DFT results

AlCu [No. 59], (001) face, 20.7 Å film; DFT (r2SCAN); work function 4.19 eV
Si2GeSn [No. 187], substitutional Bi impurity at the Sn site, 1 in 8; DFT-PBE; density of states within about 0.4 eV of the Fermi level 0.173 states/eV per atom
In3GaS4, two-dimensional (2D) nanosheet; RPBE (remark: doubtful: it includes the strain energy of another functional's geometry); energy of mixing from InS and GaS as such sheets 16.63 meV/atom
Zn2SSe [No. 156]; DFT-PBE; volume 21.9 Å³ per atom
cesium triiodide (CsI3) [No. 62]; DFT-PBE (remark: doubtful); calculated widest gap near the Fermi level 2.080 eV; vs experiment: band gap = 1.79 eV (single crystal)
NiMoP2 [No. 194], (11-20) face, 8.3 Å film; DFT (r2SCAN) (remark: doubtful: it includes the strain energy of another functional's geometry); surface energy 2.12 J/m²
titanium dioxide(B) [No. 12], (100) face, 11.7 Å film; LAK; ionization energy 7.93 eV; vs experiment: TiO2 (phase not stated): ionisation energy = 7.3 eV
sodium hexabromorhenate (Na2ReBr6), two-dimensional (2D) nanosheet; DFT-PBEsol; electron affinity 5.16 eV
GeBiSbTe4 [No. 160], substitutional P impurity at the Te site (next to 3 Bi), 1 in 16; DFT (r2SCAN) (remark: doubtful: it includes the strain energy of another functional's geometry); substitution energy 1.18 eV
Ga6Te3Se2S, two-dimensional (2D) nanosheet; DFT-PBE; formation energy -0.45 eV per atom
SrSn2Pb [No. 123]; DFT-PBEsol (remark: doubtful); density of states within about 0.4 eV of the Fermi level 0.490 states/eV per atom
NbMo2TaS8 [P-6m2]; PBE+D3(BJ); density of states within about 0.4 eV of the Fermi level 0.343 states/eV per atom
PdNi [No. 187], neutral Ni monovacancy, 36-atom cell; DFT-PBEsol; density of states within about 0.4 eV of the Fermi level 1.600 states/eV per atom; spin polarisation near the Fermi level -63.59 %; net spin moment of the cell 18.27 μB; largest spin moment on one atom 0.824 μB
Sr3P4 [No. 43], (010) face, 4.3 Å film; rSCAN (remark: doubtful: it includes the strain energy of another functional's geometry); surface energy 0.60 J/m²
Pb3ZrHfTiO9 [No. 6]; DFT-PBEsol; formation energy -2.53 eV per atom
cupric oxide (CuO) [No. 131], (101) face, 10.3 Å film; DFT-PBE; density of states within about 0.2 eV of the Fermi level 0.617 states/eV per atom
TiSn2S3Se3 [No. 156], neutral Se-on-S antisite (site 2 of 3), 36-atom cell, from the pure elements; DFT-PBEsol (remark: doubtful: it includes the strain energy of another functional's geometry); formation energy 0.23 eV
Fe2CoNi [No. 47], (110) face, 8.1 Å film; DFT (LDA); density of states within about 0.2 eV of the Fermi level 1.161 states/eV per atom; spin polarisation near the Fermi level -49.05 %; largest spin moment on one atom 2.712 μB
CoCuSn2 [No. 164], (11-20) face, 4.0 Å film; DFT (LDA) (remark: doubtful: it includes the strain energy of another functional's geometry); surface energy 1.54 J/m²
Hf2ZrSe5Te [No. 156], substitutional Sb impurity at the Te site, 1 in 4; PBE+D3(BJ); lattice constant a 3.724 Å; lattice constant c 18.53 Å; mean distance from the doped site to its 3 nearest neighbours 2.955 Å; change in volume per atom -0.728 %
In3P2As [No. 139]; DFT-PBEsol; formation energy -0.04 eV per atom
SnBi [No. 64], (001) face, 9.7 Å film; DFT-PBEsol; mean distance to the nearest neighbour 3.076 Å; distance between the film's outermost nuclei 7.651 Å; shortest distance between two atoms 3.007 Å
tungsten (W), (110) face, 4.5 Å film; DFT-PBEsol; surface energy 3.45 J/m²; vs experiment: W (Im-3m): mean surface energy = 2.9 J/m² (crystal-vapor)
W2S3Se [Cm], sheet, 2 layers; PBE+D3(BJ) (remark: doubtful); electron affinity 3.50 eV
WMoSe4 [No. 164], neutral Mo monovacancy, 36-atom cell; rev-vdW-DF2 (remark: doubtful: the moment doesn't fit the electron count, so bands are partly filled on this k-mesh); net spin moment of the cell 0.693 μB; largest spin moment on one atom 0.112 μB
PdNiSi2 [No. 59]; PET-OMat-S (machine-learned potential); shear modulus (Hill average) 52.10 GPa; Young's modulus (Hill average) 140.9 GPa; Poisson's ratio (Hill average) 0.352; longitudinal speed of sound in a polycrystal 5.704 km/s; transverse speed of sound in a polycrystal 2.723 km/s; elastic Debye temperature 387.0 K
MoW3S12 [No. 75]; rev-vdW-DF2; volume 24.1 Å³ per atom
HfSSe [P2/m], sheet, 1 layer; HSE06@PBE; electron affinity 4.81 eV
BaHfSbBi [No. 160], (11-20) face, 8.8 Å film; optB88-vdW (remark: doubtful: it includes the strain energy of another functional's geometry); surface energy 0.73 J/m²
MoW5 [No. 65], (010) face, 6.7 Å film; DFT (LDA); density of states within about 0.2 eV of the Fermi level 0.874 states/eV per atom
LiOsO3 [R-3c], Re substituting for Os, 1 in 8; DFT-PBE; lattice constant a 5.108 Å; lattice constant c 13.41 Å; mean distance from the doped site to its 6 nearest neighbours 1.925 Å; change in volume per atom -0.164 %
PdPtTe2 [P-3m1], neutral Te-on-Pt antisite, 36-atom cell, from the pure elements; DFT-PBEsol; formation energy 1.87 eV